Y2BiO2 (I4/mmm, No. 139), +1.2% axial strain in the [100] direction by PBEsol => volume 19.7 Å3/atom
ordered Cs0.5K2.5P (P3m1, No. 156) by r2SCAN => electron effective mass m* 0.19 mₑ
AlBN2 (Pmm2), at 4 GPa by r2SCAN+rVV10 => hole effective mass (harmonic mean over directions) 1.211 mₑ
NbCr5Mo6 (Immm, No. 71) by r2SCAN+rVV10 => D(E) averaged from about 0.4 eV below to about 0.4 eV above E_F 0.583 states/eV per atom
Y6Ir4AgAu (I4/mmm, No. 139) by LDA => D(E) averaged from about 0.4 eV below to about 0.4 eV above E_F 0.576 states/eV per atom
NiZn (Pm-3m, No. 221), keeping the NiNb lattice by PBEsol => calculated band gap E_g 0.00 eV
CrCd3Te4 (P-43m), on the lattice of CrCu3Te4 by MGGAC => D(E) averaged from about 0.2 eV below to about 0.2 eV above E_F 0.395 states/eV per atom, spin polarization around the Fermi energy 95.57 %, highest spin magnetic moment among all atomic sites 4.041 μ_B
VTe5 (Cmcm, No. 63) by rVV10 => lowest optical phonon frequency at Γ (imaginary shown as negative) 19.33 cm-1
Zr8Cr (I4/mmm, No. 139) by MACE-MPA-0 (machine-learned potential) => heat of formation 0.13 eV/atom
C10H4Bi2S2 (P2_1/c, No. 14), (001) plane strained biaxially by -1% by r2SCAN+D3(BJ) => D(E) averaged from about 0.4 eV below to about 0.4 eV above E_F 0.086 states/eV per atom, strain energy per atom 0.739 meV per atom, average in-plane stress (σ_xx + σ_yy)/2 (tensile > 0) -0.740 GPa
S (P4_12_12, No. 92), 4 GPa by LDA => volume 17.8 Å3/atom; vs experiment: S (Fddd) at ambient pressure: volume = 25.52 Å³/atom (diffraction)
VPt2Al4 (R-3m, No. 166), +1% axial strain in the [1-100] direction by r2SCAN (remark: not the ground state) => volume 15.5 Å3/atom
Pb4SSeTe2 (Imma, No. 74), Imma site ordering, fraction of unlike pairs = 62% by HSE06 => volume 31.4 Å3/atom
KRuBi2O6 (R3, No. 146) by HSE06 => net spin moment 0.30 μB per atom
TaCu2 (Fd-3m, No. 227), (110) plane strained biaxially by +0.8% by OFR2 => calculated band gap E_g 0.00 eV
C7H3F2N (P21/m), at 6 GPa by optB88-vdW => hole effective mass (harmonic mean over directions) 2.198 mₑ
HfTiGe (P-62m, No. 189) by PBEsol => volume 17.2 Å3/atom
MoReIrGe (F-43m, No. 216), keeping the MoMnIrGe lattice by PBEsol+SOC => D(E) averaged from about 0.2 eV below to about 0.2 eV above E_F 1.003 states/eV per atom
C22H12Te4 (P-1, No. 2) by LDA (remark: doubtful) => hole effective mass (harmonic mean over directions) 2.428 mₑ
CCl3F3Si (C2/m, No. 12) by r2SCAN+D3(BJ) => volume 20.7 Å3/atom; vs experiment: volume = 21.24 Å³/atom (diffraction)
CsGaCl3 (Pm-3m) by PBEsol => lowest optical phonon frequency at Γ (imaginary shown as negative) 60.57 cm-1
C30H18 (C2/c, No. 15), 8 GPa by HSE06+D3 => lattice parameter along the a axis 20.10 Å, unit cell dimension b 4.924 Å, length of lattice vector c 15.28 Å, density ρ 1.663 g/cc, avg. NN distance r_NN 1.140 Å, shortest center-to-vertex distance in the H coordination polyhedron 1.074 Å; vs experiment: C30H18 (C2/c): a = 22.535, b = 5.356, c = 16.749 Å (173.15 K, X-ray diffraction, on the paper's own axes)
TiMn (P4/nmm, No. 129) by BEEF-vdW (remark: doubtful: it relaxed to a cell whose proportions differ from the given one's by over 8%) => C13 146.1 GPa, C33 159.3 GPa, C44 65.81 GPa, isotropic Poisson ratio (VRH) 0.358, longitudinal sound velocity v_l (polycrystalline) 6.061 km/s, polycrystalline shear wave velocity 2.854 km/s
Ga6SbN2As5 (Cm) by r2SCAN => density ρ 5.615 g/cc, avg. NN distance r_NN 2.286 Å, lattice parameter along the a axis 12.40 Å, unit cell dimension b 3.780 Å, length of lattice vector c 11.90 Å, angle β between the conventional lattice vectors a and c 91.88 degrees